Compound; Symmetry; System; Functional; Volume per atom [A^3/atom]; experiment
Al8Se5S3; P3m1; -; PET-OMat-S+D3(BJ) (machine-learned potential); 23.3; -
intermetallic Mo2PtCo; P3m1; -; DFT (PBEsol); 14.1; -
mercury zinc selenide HgZnSe2; P3m1; -; Stillinger-Weber (force field); 25.3; -
indium gallium aluminum antimonide In3GaAl2Sb6; Cm; -; SevenNet-l3i5+D3(BJ) (machine-learned potential); 31.8; -
Sb4N3F3; C2/m; -; DFT (PBEsol); 15.1; -
zinc tantalum oxide Zn4Ta2O9; P-3c1; -; SevenNet-l3i5+D3(BJ) (machine-learned potential); 11.2; -
wurtzite InP; -; +2% (0001) biaxial strain; DFT (PBEsol); 26.0; unstrained InP (F-43m): volume 25.41 Å³/atom (diffraction)
rock-salt CsBr; -; -; DFT (PBEsol); 46.7; -
Ca3SiS; P3m1; -; PET-OMat-S (machine-learned potential); 29.1; -
Ti3SiO8; Cmmm; -; DFT (PBEsol); 9.7; -
Na3CrF6; P21/c; -; PBE+U; 13.0; volume 12.39 Å³/atom (diffraction)
nickel iron carbide NiFe2C2; Pnnm; -; DFT (PBE); 8.8; -
indium gold selenide InAuSe; Cmme; -; SevenNet-0 (machine-learned potential); 33.7; -
indium gallium aluminum phosphide InGaAlP3; P3m1; -; SevenNet-0 (machine-learned potential); 22.6; -
HfTi3O8; Cmmm; -1.5% biaxial strain in the (010) plane; GFN1-xTB (tight binding); 9.4; -
PbSi4C3Ge2; R3m; at 8 gigapascals; GFN1-xTB (tight binding); 15.6; -